Simulation summary

r2SCAN+rVV10 run on HfNbC₂ (R-3m, #166) finished: calculated density = 10.44 g/cm3, decomposition energy (negative if stable) = -7 meV/atom, cohesive energy = 8.13 eV/atom, total DOS at the Fermi energy = 0.31 per eV per atom
r2SCAN+rVV10 run on Na₂HfSe₃ (C2/m, #12), anion: Se finished: energy change on hydrolysis to give H₂Se = -0.36 eV per H₂O
r2SCAN run on Fe3Zn (Pm-3m) finished: maximum atomic magnetic moment μ_max = 2.74 μ_B, μ_0M = 1.88 T, unsigned degree of spin polarisation at E_F = 75 %, energy change from FM to the most stable non-FM ordering = 135 meV per magnetic atom
r2SCAN run on ThFe2Al (Pmma) finished: formation energy E_f of the most favorable swap defect between two different elements = 0.76 eV
DD-RSH-CAM run on MgBe2N2 (P-3m1) finished: calculated DD-RSH-CAM minimum direct gap minus fundamental gap = 1.05 eV
r2SCAN+rVV10 run on SrZnSnSe4 (Ama2), (110) surface finished: ionisation energy = 6.2 eV
r2SCAN+U run on double perovskite Ca₂NiWO₆ finished: B_0 = 160 GPa
r2SCAN+rVV10 run on ScPS₄ (P-1, #2) finished: calculated density = 2.57 g/cm3, decomposition energy (negative if stable) = -49 meV/atom, cohesive energy = 4.44 eV/atom
PBEsol run on Fe64SnSi63 (Pm-3m) finished: ΔH_f = -0.6 eV/atom
r2SCAN run on Zr₅FeSb₃ (P6₃/mcm, #193), no spin finished: V/N = 21 A^3/atom
r2SCAN+U+rVV10 run on Cu₂ZnO₄ (I4₁/amd, #141) finished: net spin moment = 0.0 μB per atom
HSE06 run on PdIn24As7Se48 (P1) finished: calculated energy band gap = 1.0 eV
r2SCAN run on HfTaC (F-43m, #216) finished: calculated density = 13.75 g/cm3, decomposition energy (negative if stable) = 142 meV/atom, cohesive energy = 7.92 eV/atom, total DOS at the Fermi energy = 0.55 per eV per atom
DD-r2SCANH with spin-orbit coupling run on orthorhombic MgGeN2 (Pna21) finished: calculated energy band gap = 4.9 eV [lab value: MgGeN2 (Pna21): band gap = 4.28 eV (film, optical transmittance)]
r2SCAN run on Ti₅N₄ (10-12) (P-3m1, #164) finished: WF = 3.0 eV
r2SCANh run on Ag₁₆ScGa₇Al₈S₃₂ (I-4, #82) finished: calculated density = 4.22 g/cm3, decomposition energy (negative if stable) = 12 meV/atom
a fit to the RPA's screening (on r2SCAN's bands) run on CuAu-ordered In₀.₅Al₀.₅As finished: inverse screening length = 1.17 Å⁻¹
the study of doping limits (r2SCAN, against HSE06's band edges) run on K₃Tl(TeO₃)₂ (P-3, #147) finished: n-type doping limit below the conduction band minimum = 1.95 eV
r2SCAN run on Ti3InB (Pm-3m), (111) surface finished: WF = 4.7 eV
r2SCAN run on SrNi₃ (R-3m, #166) finished: ΔH_f = 0.0 eV/atom
DD-r2SCANH with spin-orbit coupling run on Ba4SnS5 (I4) finished: calculated energy band gap = 3.0 eV
r2SCAN+rVV10 run on T′-La2CuO4 (I4/mmm) finished: calculated minimum vertical gap between the valence and conduction bands = 0.72 eV, calculated energy gap including spin-orbit interaction = 0.23 eV
r2SCAN run on La6Co2Ag (Immm), (011) surface, no spin (remark: perhaps lowered by a distortion) finished: γ_surf = 0.8 J/m2
r2SCAN+U run on SrV₂O₆ (Pnma, #62), neutral vanadium-site vacancy finished: total magnetic moment difference (cell with one vacancy minus perfect cell) = 1 μ_B
HSE06 run on CuCdAlS₃ (Cm, #8) finished: calculated energy band gap = 1.9 eV
r2SCAN+rVV10 run on InMo₃Se₃ (P6₃/m, #176) finished: V/N = 22 A^3/atom
r2SCAN+rVV10 run on CaTl₂Bi (110) (P4/mmm, #123) finished: γ_surf = 0.6 J/m2
r2SCAN+rVV10 run on Sr3Ga2 (C2/m) finished: shear modulus = 14 GPa, elastic modulus = 35 GPa
r2SCAN+U ΔSCF, scaled to measurement run on NaYI₄ (P2/m, #10) finished: estimated lowest 4f→5d absorption energy of Ce³⁺ = 2.85 eV
r2SCAN run on V₃GaN (130) (Cmcm, #63) finished: WF = 4.4 eV
r2SCAN run on HfTa5C5 (C2/m), (20-1) surface finished: γ_surf = 2.1 J/m2
r2SCAN run on Ca₄CoO₆ (11-20) (R-3c, #167) finished: E_ads of intact CH₄ with the calculation's own functional = -0.19 eV